DFT results

ordered Ge0.25Si0.75O2 in P2/m, No. 10, +2% [100] uniaxial strain by GGA-PBEsol => lattice constant a 4.332 Å, lattice constant b 2.725 Å, lattice constant c 8.449 Å, density 4.743 g/cm³, mean distance to the nearest neighbour 1.793 Å, shortest distance from Si to its first shell of neighbours 1.772 Å
Pb2ZrSnO6 in Pmm2, No. 25 by GGA-PBE => volume 14.6 Å³/atom
palladium in Fm-3m, No. 225 by r²SCAN => volume 15.0 Å³/atom; vs measured: volume 14.71 Å³/atom (diffraction)
ordered Mg0.125Zn0.875Te in Pm, No. 6 by SevenNet-l3i5 (machine-learned potential) => bulk modulus 43 GPa
FeSi-type ruthenium monosilicide by GGA-PBE (remark: doubtful: the gap is so narrow that the bands may be inverted) => hole mass (harmonic mean over directions) 1.119 m_e
MnCo3 in Pm-3m by GGA-PBE => density of states within about 0.2 eV of the Fermi level 1.999 states/eV per atom, mean Fermi velocity 2.125 10⁵ m/s, largest spin moment on one atom 0.003 μB; vs measured: Co0.75Mn0.25 (alloy, Fm-3m): ordered moment 0.6 μB (for Co, average moment)
Mg2ZnO3 in P-3m1, No. 164, (0001) in-plane biaxial strain of -1.6% by GGA-PBE => mean electronic relative permittivity 3.686, long-wavelength refractive index (mean over directions) 1.920, birefringence (extraordinary less ordinary index) -0.003
Hg2ZnTe3 in C2, No. 5, +1% [001] uniaxial strain by GGA-PBEsol => lattice constant a 7.427 Å, lattice constant b 4.553 Å, lattice constant c 10.15 Å, density 8.227 g/cm³, mean distance to the nearest neighbour 2.688 Å, shortest distance from Hg to its first shell of neighbours 2.731 Å
SiC in P63/mmc, -1% uniaxial strain along [11-20] by DFT-LDA => volume 8.2 Å³/atom; vs measured: unstrained SiC (51-layer polytype, R3m): volume 10.34 Å³/atom (diffraction)
ordered Sn0.75Ge0.25S0.25Se1.75, nanosheet, biaxially strained in plane by -1% by PBE+D3(BJ) (remark: doubtful) => ionization energy 5.95 eV
VMoGe4 in P21/m, -1% uniaxial strain along [100] by optB86b-vdW => density of states within about 0.4 eV of the Fermi level 0.439 states/eV per atom
InB2P3 in Cmcm, No. 63 by rev-vdW-DF2 => energy of formation 0.18 eV/atom
ordered Sn0.5Ge0.5Se2 in P21/c, No. 14 by PET-OMat-S (machine-learned potential) => lowest optical phonon at the zone centre (negative if imaginary) -44.83 cm⁻¹
zirconium(IV) sulfide in I41/amd, No. 141 by r²SCAN => energy relative to the P42/nmc structure -128.4 meV/atom
ordered Hg0.25Zn0.75Se0.5Te0.5 in Pmm2, No. 25, (001) in-plane biaxial strain of -1% by Stillinger-Weber (force field) => energy relative to the unstrained cell 1.400 meV/atom, mean in-plane stress, positive in tension -0.853 GPa
schreibersite (triiron phosphide), -0.5% [001] uniaxial strain by PET-OMat-S (machine-learned potential) => volume 11.1 Å³/atom